First-principles data

NbMoIr6 [P-6m2]
functional: WC
density of states within about 0.2 eV of the Fermi level: 0.484 states/eV per atom

MnP-type NiSi [Pnma], +2.4% biaxial strain in the (001) plane, other dimensions held
functional: DFT (PBEsol)
density of states within about 0.2 eV of the Fermi level: 0.256 states/eV per atom
energy relative to the unstrained cell: 17.27 meV/atom
mean in-plane stress, positive in tension: 9.405 GPa

SrCr2As2 [I4/mmm]
functional: DFT (PBEsol)
density of states within about 0.2 eV of the Fermi level: 0.694 states/eV per atom
largest spin moment on one atom: 2.276 μB
experiment: ordered moment 1.9 μB (polycrystal, for Cr, 12 K, neutron powder diffraction)

MgSn3O4 [Cm], on the lattice of MgZn3O4
functional: DFT (PBE)
density of states within about 0.2 eV of the Fermi level: 0.086 states/eV per atom

Ag3Cu3Sn2 [Pmm2]
functional: DFT (PBEsol)
density of states within about 0.2 eV of the Fermi level: 0.288 states/eV per atom

TiMoN2 [P-3m1], +1.5% biaxial strain in the (0001) plane
functional: r2SCAN meta-GGA
remark: doubtful
density of states within about 0.2 eV of the Fermi level: 0.336 states/eV per atom

Mg2Sn [Fm-3m], on the lattice of Mg2Pb
functional: DFT (PBE)
density of states within about 0.2 eV of the Fermi level: 0.105 states/eV per atom

TaRuCo2 [P4/mmm]
functional: DFT-LDA
density of states within about 0.2 eV of the Fermi level: 1.003 states/eV per atom
mean Fermi velocity: 3.369 10⁵ m/s

ZrRh3 [Pm-3m], on the lattice of VRh3
functional: DFT-LDA
density of states within about 0.2 eV of the Fermi level: 0.721 states/eV per atom
mean Fermi velocity: 5.213 10⁵ m/s

L12 TiPt3
functional: r2SCAN meta-GGA
remark: doubtful
density of states within about 0.2 eV of the Fermi level: 0.291 states/eV per atom

B27 TiSi, +1% uniaxial strain along [001]
functional: DFT (PBE)
density of states within about 0.2 eV of the Fermi level: 0.322 states/eV per atom
energy relative to the unstrained cell: 1.279 meV/atom
uniaxial stress, positive in tension: 2.650 GPa

Ru2Pt [R32]
functional: DFT (PBEsol)
density of states within about 0.2 eV of the Fermi level: 1.069 states/eV per atom

ZrTiC2 [P4/mmm]
functional: DFT-LDA
density of states within about 0.2 eV of the Fermi level: 0.154 states/eV per atom
mean Fermi velocity: 5.059 10⁵ m/s
energy relative to the C2/m structure: 23.68 meV/atom

B2NAs [P3m1]
functional: r2SCAN meta-GGA
density of states within about 0.2 eV of the Fermi level: 0.015 states/eV per atom

CsCl-type LiPb
functional: DFT (PBE)
density of states within about 0.2 eV of the Fermi level: 0.354 states/eV per atom
mean Fermi velocity: 13.69 10⁵ m/s

Ga2TeS [R-3m], -0.5% biaxial strain in the (10-10) plane
functional: revTPSS
density of states within about 0.2 eV of the Fermi level: 0.431 states/eV per atom
mean Fermi velocity: 8.276 10⁵ m/s

WMoCSi [P3m1], -1% biaxial strain in the (0001) plane
functional: DFT (PBE)
density of states within about 0.2 eV of the Fermi level: 0.365 states/eV per atom
mean Fermi velocity: 4.265 10⁵ m/s
energy relative to the unstrained cell: 3.995 meV/atom
mean in-plane stress, positive in tension: -5.021 GPa

ZrTaB2 [P4/mmm]
functional: r2SCAN+rVV10
density of states within about 0.2 eV of the Fermi level: 0.303 states/eV per atom
mean Fermi velocity: 8.143 10⁵ m/s

WTi3Si4 [Pm], at 5 GPa
functional: DFT (PBE)
density of states within about 0.2 eV of the Fermi level: 0.558 states/eV per atom

TiMo3N2 [Imm2], +2.25% shear strain between [010] and [100]
functional: r2SCAN meta-GGA
density of states within about 0.2 eV of the Fermi level: 0.343 states/eV per atom
energy relative to the unstrained cell: 3.306 meV/atom
shear stress: 3.979 GPa

Pt4BC [I4/mmm]
functional: WC
density of states within about 0.2 eV of the Fermi level: 0.315 states/eV per atom

TiTaO4 [Cmmm]
functional: PBE+rVV10L
density of states within about 0.2 eV of the Fermi level: 0.515 states/eV per atom
spin polarisation near the Fermi level: 49.66 %
largest spin moment on one atom: 0.470 μB

NiSi2 [Fm-3m], +1% biaxial strain in the (001) plane
functional: BLYP
density of states within about 0.2 eV of the Fermi level: 0.322 states/eV per atom
mean Fermi velocity: 7.311 10⁵ m/s
energy relative to the unstrained cell: 0.648 meV/atom
mean in-plane stress, positive in tension: 1.032 GPa

B2 AlRu [Pm-3m]
functional: AM05
density of states within about 0.2 eV of the Fermi level: 0.778 states/eV per atom
mean Fermi velocity: 5.664 10⁵ m/s